First-principles data

DFT-r2SCAN run on Cs2PdI3Br3 [P4/mmm] finished: volume = 38.6 Å³/atom
DFT-r2SCAN run on Cl3HfN3Ti2 [Pmmn, no. 59] finished: volume = 18.4 Å³/atom
r²SCAN+U run on F6NiPdRb2 [P4/mmm, no. 123] finished: volume = 14.7 Å³/atom
DFT-r2SCAN run on Be2Fe5P [Fmmm, no. 69] finished: volume = 10.4 Å³/atom
DFT-PBE run on NSi3Ta5 [P63/mcm, no. 193] finished: volume = 14.5 Å³/atom
DFT-r2SCAN run on Lu(SeO3)F [P21/m] finished: volume = 16.0 Å³/atom
DFT-r2SCAN run on Mn2N4NaP [I-42m, no. 121] finished: volume = 10.5 Å³/atom
DFT-r2SCAN run on GaLuO5Sr2 [Ima2, no. 46] finished: volume = 15.0 Å³/atom
DFT-r2SCAN run on RaSrSn [Pnma] finished: volume = 43.5 Å³/atom
r²SCANh run on silver bismuth sulphide [R-3m, no. 166] finished: volume = 22.3 Å³/atom; vs experiment: AgBiS2 (P-3m1): volume 22.79 Å³/atom (diffraction)
r²SCAN+U run on MnO4Sm2 [I4/mmm, no. 139] finished: volume = 13.7 Å³/atom
DFT-HSE06 run on Y(SeO3)F [P21/m] finished: volume = 16.8 Å³/atom